At the optB88-vdW level, the vanadium cobalt nickel silicide V2CoNiSi2 (P-4m2) (+0.5% biaxial strain in the (001) plane) shows a density of states within about 0.2 eV of the Fermi energy of 1.069 states/eV per atom and a largest local spin magnetic moment μ_spin of 0.299 Bohr magnetons.
At the PET-OMAD-S (machine-learned potential) level, the titanium niobium lead arsenide TiNbPb2As2 (P4mm) shows a ΔH_f of 0.09 eV/atom.
At the optB86b-vdW level, the tantalum cobalt silicide TaCoSi (R-3m) (remark: doubtful: the gap is so narrow that the bands may be crossed or inverted) shows a calculated E_g of 0.06 eV.
According to WC, barium platinate (BaPtO3) (P63/mmc) has a ΔH_f of -1.71 eV/atom.
At the PET-OMat-S (machine-learned potential) level, SbGaS2Se (Cm) (remark: without LO-TO splitting) shows a highest optical phonon frequency at Γ of 325 cm⁻¹.
According to r²SCAN, Sc4Fe (I4/m) (+1.5% uniaxial strain along [001]) has a density of states within about 0.2 eV of the Fermi energy of 0.906 states/eV per atom, a total energy per atom referenced to zero strain of 1.993 meV/atom and a uniaxial normal stress (compression negative) of 1.810 GPa.
According to PBEsol+SOC, EuPdRuGe2 (I-4m2) has a net magnetic moment μ of 1.37 Bohr magnetons per atom.
Experiment gives UPSe (I4/mmm) a saturation moment per atom of 0.3433 μB (5 K, spontaneous moment from easy-axis magnetisation). At the TASK level, UPSe (P4/nmm) shows a net magnetic moment μ of 0.80 Bohr magnetons per atom.
At the PET-OMat-S (machine-learned potential) level, the bismuth copper hafnium nitride BiCuHf2N4 (Cmcm) (remark: without LO-TO splitting) shows a highest optical phonon frequency at Γ of 793 cm⁻¹.
At the HSE level, ZrTiSi (P4/nmm) shows a ΔH_f of -0.46 eV/atom.
According to HSE, Na2PtC6N6 (P-31m) (+1.5% biaxial strain in the (0001) plane, other dimensions held) has a calculated E_g of 7.25 eV.
According to r2SCAN50, the thallium copper selenide TlCu3Se2 (C2/m) (-1.5% biaxial strain in the (001) plane) has a total energy per atom referenced to zero strain of 1.340 meV/atom and a ⟨σ_∥⟩ (tension positive) of -0.712 GPa.
At the HSE level, the strontium magnesium iridium silicide SrMg2Ir4Si4 (I-42m) (at 7.5 GPa) shows a calculated E_g of 0.00 eV.
According to r2SCAN+D3(BJ), the tantalum tin selenide TaSn3Se8 (P-3m1) has a crystal density of 6.409 g cm⁻³, an average nearest-neighbor distance of 2.679 Å, a lattice parameter a of 3.745 Å, a unit cell dimension c of 24.94 Å and a mean Se-site bond distance (CN = 3) of 2.679 Å.
According to HSE, intermetallic CoNi4Al5 (P3m1) (-3.6% biaxial strain in the (0001) plane, other dimensions held) has a calculated E_g of 0.00 eV.
Measurements on LuFe2O4 (R-3m) find a saturation moment per atom of 0.4143 μB (charge-ordered layered rhombohedral-derived, magnetisation). At the r²SCAN level, the lutetium iron oxide LuFe2O4 (R-3m) shows a net magnetic moment μ of 1.29 Bohr magnetons per atom.
At the GGA-PBEsol level, intermetallic TaMoCo5Pt (P1) shows an average volume per atom of 12.0 Å³/atom.
At the r²SCAN level, intermetallic Hf2Zr2Al3 (P6/mmm) (+1% biaxial strain in the (0001) plane) shows an out-of-plane strain ε_⊥ for the (0001) orientation of -0.555 %.
Experiment gives YCd3 (Cmcm) at ambient pressure a volume of 23.13 Å³/atom (diffraction). According to PET-OMat-S (machine-learned potential), YCd3 (Cmcm) (at 2 GPa) has an average volume per atom of 24.4 Å³/atom.
At the PET-OMat-S (machine-learned potential) level, intermetallic LaCoGa6 (P4/mmm) shows an average volume per atom of 18.6 Å³/atom.
At the HSE06+D3 level, SbSe2 (C2/m) (+1% biaxial strain in the (001) plane) shows a lattice parameter a of 11.44 Å, a lattice constant b of 4.063 Å, a unit cell dimension c of 7.999 Å, a crystal density of 5.362 g cm⁻³, an average nearest-neighbor distance of 2.498 Å and a distance from antimony to the closest atom in its first coordination shell of 2.566 Å.
According to MACE-MPA-0 (machine-learned potential), the thallium lithium chromium hydride Tl2LiCrH6 (P-3m1) has an elastic stiffness constant C44 of 0.60 GPa and a Voigt-Reuss-Hill Poisson ratio ν_VRH of 0.205.
At the GGA-PBEsol level, NaSrHfNbO6 (F-43m) (+3% biaxial strain in the (001) plane, other dimensions held) (remark: doubtful) shows a reciprocal of the direction-averaged inverse hole effective mass of 1.517 m_0.
At the PET-OMAD-S (machine-learned potential) level, LaInCdTeSe2 (Pm) (remark: without LO-TO splitting) shows a highest optical phonon frequency at Γ of 180 cm⁻¹.
At the PBEsol+DMFT level, intermetallic Ir12Co2Ni (I4/m) (-0.8% biaxial strain in the (001) plane) shows a max. long-lived d moment (PM state) of 0.541 Bohr magnetons, a largest unscreened (instantaneous) d-shell local moment of 1.572 Bohr magnetons and a quasiparticle mass renormalization of 1.274.
According to SOGGA, the lead tin mercury telluride PbSn2HgTe4 (P2/m) has a density of states within about 0.4 eV of the Fermi energy of 0.375 states/eV per atom.
According to HSE12s, BaTeF6 (C2) has a photon energy at which the absorption coefficient reaches 10 μm⁻¹ of 6.171 eV, a reflectivity at 589 nm of 5.716 %, a refractive index at a wavelength of 589 nm of 1.628, a 589 nm extinction coefficient of 0.000, a refractive index at a wavelength of 193 nm of 2.141 and a 193 nm extinction coefficient of 0.547.
At the GGA-PBEsol level, intermetallic PrAgAl3 (I4mm) (+1.5% biaxial strain in the (100) plane) (remark: doubtful) shows a unit cell dimension c of 11.23 Å, a first-shell Pr bond distance (max.) of 3.686 Å and an out-of-plane strain ε_⊥ for the (100) orientation of -1.286 %.
At the PET-MAD-S 1.6 (machine-learned potential) level, Mg4CdHgBe2Se8 (Pm) shows a minimum optical phonon frequency ω_min at the Γ point (imaginary modes negative) of 20.79 cm⁻¹.
At the r²SCAN level, the iridium germanide IrGe4 (P3121) shows an average volume per atom of 17.5 Å³/atom.
According to rev-vdW-DF2, AlSe2 (P1) has a ΔH_f of -0.63 eV/atom.
At the r²SCAN level, BaEuAg2Cu2Ge4 (C222) (-1% uniaxial strain along [001]) shows a density of states within about 0.2 eV of the Fermi energy of 0.554 states/eV per atom, a DOS spin polarization near E_F of 41.05 %, a largest local spin magnetic moment μ_spin of 6.828 Bohr magnetons, a total energy per atom referenced to zero strain of 0.442 meV/atom and a uniaxial normal stress (compression negative) of -0.776 GPa.